Simulation summary

Formula, Space group, Case, Theory, Remark, Result, measured
ZrTa₂Pt₂Se₁₀, P3m1, "neutral Cu interstitial, 45-atom cell, chemical potentials of the pure elements", r2SCAN+D3(BJ), -, formation enthalpy 0.3 eV, -
HfCoPt₂(100) surface, I4/mmm, thickness t = 3.9 Å, DFT (PBEsol), doubtful, net spin moment 0.3 μ_B/atom, -
CdZn₂Te₃(100) surface, Cmc2₁, thickness t = 6.6 Å, HSEsol, -, ionization potential (IP) 6.1 eV, -
La₂Rh₃Au, R-3m, "neutral antisite Rh on the La sublattice, supercell of 24 atoms", r2SCAN meta-GGA, -, electronic DOS in a window of about ±0.4 eV centered on the Fermi energy 0.666 states/eV per atom, -
CsMnInCl₆(11-20) surface, P312, thickness t = 6.5 Å, HSE06 hybrid DFT, -, largest single-site spin moment (m_max) 4.471 μ_B, -
Cu4Sb4SeS3Te4, Pm, -, HSE06+D3(BJ), doubtful: it includes the strain energy of another functional's geometry, mixing enthalpy with respect to R-3m CuSbSeTe and R-3m CuSbSTe 0.749 meV/atom, -
La₂Pt₃Ga₄Al, P-4m2, -, rev-vdW-DF2, -, electronic DOS in a window of about ±0.4 eV centered on the Fermi energy 0.565 states/eV per atom, -
MgCu₂SiSe₄, I-42m, -, DFT (PBEsol), -, Debye temperature from elastic wave velocities 270.0 K, -
NbS₂, Cm, -, DFT (PBEsol), -, calculated energy band gap 0.0 eV, "NbS2 (P63/mmc): band gap = 0 eV (a metal, no gap)"
Mn2Ni9Sb, P4/mmm, "Pb substituting for Sb, 1 in 4", DFT (PBEsol), -, lattice parameter a 3.589 Å; c 10.62 Å; average distance from the dopant site to its 12 nearest neighbors 2.618 Å; change in average atomic volume 0.496 %, -
Nb4NiP, P4/mcc, "(101) surface, 7.7 Å film", r2SCAN meta-GGA, -, calculated energy band gap 0.0 eV, -
Ti₂RuB₂(100) surface, P4/mbm, thickness t = 5.8 Å, DFT (PBEsol), -, work function φ 3.9 eV, -
YCu4Zn2, I4/mmm, "(100) surface, 6.4 Å film", r2SCAN+SOC, -, calculated energy band gap 0.0 eV, -
Ta4W5, P-3m1, -, HSE06 hybrid DFT, doubtful: it includes the strain energy of another functional's geometry, ΔEf -0.1 eV/atom, -
Mn2SSe2, R-3m, -, HSEsol, -, calculated energy band gap 0.0 eV, -
SrIrSi(100) surface, P4/nmm, thickness t = 8.2 Å, r2SCAN meta-GGA, -, average distance from each atom to its closest neighbor 2.576 Å; film thickness (nucleus to nucleus) 6.937 Å; closest atom–atom distance 2.303 Å, -
MnS, Cmc2₁, "Cl substituting for S, 1 in every 16 substituted", optPBE-vdW, doubtful: it includes the strain energy of another functional's geometry, substitutional energy 0.9 eV, -
CdZnO₂(010) surface, Cmc2₁, thickness t = 12.6 Å, r2SCAN+SOC, doubtful: it includes the strain energy of another functional's geometry, surface energy per unit area 1.2 J/m², -
Pd₂Au₂Cu, C2/m, "Cd substituting for Pd (next to 7 Au, 3 Cu and 2 Pd), 25% Cd doping", HSE06 hybrid DFT, -, electronic DOS in a window of about ±0.4 eV centered on the Fermi energy 0.262 states/eV per atom, -
Sr₂CuO₃, Immm, "Cl substituting for O (next to 2 Cu), 1 in every 15 substituted", r2SCAN+rVV10, doubtful: it includes the strain energy of another functional's geometry, substitutional energy 2.5 eV, -
RuNiCu₄Al₆, P4mm, "neutral antisite Ru on the Cu sublattice (site 2 of 4), supercell of 48 atoms", OFR2, -, electronic DOS in a window of about ±0.4 eV centered on the Fermi energy 0.259 states/eV per atom, -
2H-AgNiO₂, P6₃/mmc, "neutral vacant O site, supercell of 32 atoms", HISS, "doubtful: the cells may differ in a second way, such as a distortion that only some of them made, so their differences needn't come from the stated change", largest single-site spin moment (m_max) 1.739 μ_B, -
BaPdSn, P213, "(001) surface, 7.1 Å film", HSE06 hybrid DFT, doubtful: it includes the strain energy of another functional's geometry, surface energy per unit area 0.7 J/m², -
Cd3HgSeS3, Amm2, -, WC, -, ΔEf -0.6 eV/atom, -
SrAg₂GeSi, I4mm, -, PET-OMat-S (machine-learned potential), -, K0 63 GPa, -
MgAg₂SiTe₄, I-42m, -, DFT (PBEsol), doubtful, average ε∞ 10.23; directionally averaged long-wavelength refractive index 3.198, -
Sr₃PbCu₂O₆, C2, -, MACE-MPA-0 (machine-learned potential), doubtful: the cell and its end members may not have kept one structure, mixing enthalpy with respect to Immm Sr₂CuO₃ and Immm Pb₂CuO₃ -4.764 meV/atom, -
Sr₂Mn₂O₅, Pbam, "Ti substituting for Mn, 1 in every 8 substituted", DFT (PBEsol), not the ground state, substitutional energy -3.7 eV, -
K3LaBr6, R-3, "(11-20) surface, 16.5 Å film", rev-vdW-DF2, -, electron affinity (EA) 2.8 eV, -
post-perovskite MgGeO₃(110) surface, -, thickness t = 10.8 Å, r2SCAN meta-GGA, -, calculated energy band gap 2.7 eV, "bulk MgGeO3 (Pbca): optical gap = 5.68 eV (polycrystal, 295 K, diffuse reflectance)"
La₂SbTe₃, P4/nmm, "neutral vacant Te site (site 3 of 3), 24-atom cell, chemical potentials of the pure elements", DFT-LDA, doubtful: it includes the strain energy of another functional's geometry, formation enthalpy 3.1 eV, -
Ga2SeS, R3m, -, rev-vdW-DF2, -, atomic volume 23 Å3/atom, -